First-principles data

TiNb2Al (P4_2/mmc) was studied in HSE06, where its cell volume per atom equals 17.0 Å^3/atom. VCo3Si4 (R3) was studied in r2SCAN, where its mass per unit volume equals 6.251 g cm⁻³, its average nearest-neighbor distance ⟨d_NN⟩ equals 2.289 Å, its length of lattice vector a equals 6.307 Å, its lattice parameter c equals 7.867 Å and its V-site bond length averaged over the 13 nearest neighbours equals 2.576 Å. Within r2SCAN, TiIrCoGe (I-4m2) (+1% uniaxial strain along [001]) is found to have a frequency of the lowest Γ-point optical mode (negative values denote imaginary frequencies) of 120.4 cm^-1. Zn3CoN (P4/mmm) (uniaxially strained by +2% along [001]) was studied in r²SCAN+SOC, where its net spin moment equals 0.18 μB/atom. Measurements on unstrained CuInTe2 (I-42d) find a volume of 29.33 Å³/atom (diffraction). CuInTe2 (I-42d) (-1.5% biaxial strain in the (110) plane) was studied in r2SCAN, where its cell volume per atom equals 29.8 Å^3/atom. BaPt2Zn3 (P6/mmm) was studied in PBEsol, where its theoretical E_gap equals 0.00 eV. Within HSE06, Cs6Te2SeS (P3) (in the Fr6Te2SeS lattice) is found to have a theoretical direct gap E_g,dir of 2.729 eV. Mg2Zn3Se5 (R3m) was studied in r2SCAN, where its hole effective mass (harmonic mean over directions) equals 0.411 m₀. Cs2K2BeAs2 (R-3m) was studied in PBEsol, where its cell volume per atom equals 37.8 Å^3/atom. Within r²SCAN+SOC, ZnAl2SiN4 (I-42m) is found to have a formation energy of -1.29 eV atom⁻¹. InGa3Sb2As2 (P3m1) was studied in PET-OMat-S (machine-learned potential) (remark: metallic, and in good metals electrons carry most of the heat; the lattice part leaves out scattering by electrons, so may be too high), where its frequency of the lowest Γ-point optical mode (negative values denote imaginary frequencies) equals 35.10 cm^-1, its average lattice thermal conductivity at 300 K equals 13.60 W/(m K), its κ_L perpendicular to c at 300 K equals 14.28 W/(m K), its κ_L,c(300 K) equals 12.23 W/(m K) and its average lattice thermal conductivity of the isotopically pure crystal at 300 K equals 13.74 W/(m K). Within r2SCAN, Y2LuInO (P4/mmm) (15 GPa) is found to have a length of lattice vector a of 4.575 Å, a lattice parameter c of 4.446 Å, a mass per unit volume of 8.630 g cm⁻³, an average nearest-neighbor distance ⟨d_NN⟩ of 2.442 Å and an In-site bond length averaged over the 12 nearest neighbours of 3.205 Å. Zr2CuSn (P4/mmm) (in the Ti2CuSn lattice) was studied in optPBE-vdW (remark: doubtful), where its average band velocity magnitude at E_F equals 3.377 10⁵ m/s. Within PET-OMat-S+D3(BJ) (machine-learned potential), PtGe3S4Se2Te2 (P1) (remark: without LO-TO splitting) is found to have a highest-frequency Γ mode without LO–TO splitting of 313 cm^-1. RbAgTe (P6_3/mmc) was studied in WC (remark: doubtful: it includes the strain energy of another functional's geometry), where its formation energy equals -0.60 eV atom⁻¹. Ag5Al (P4/mmm) (3 GPa) was studied in MS-B86bl, where its near-Fermi-level density of states (DOS, window half-width ≈ 0.2 eV) equals 0.280 states/eV per atom.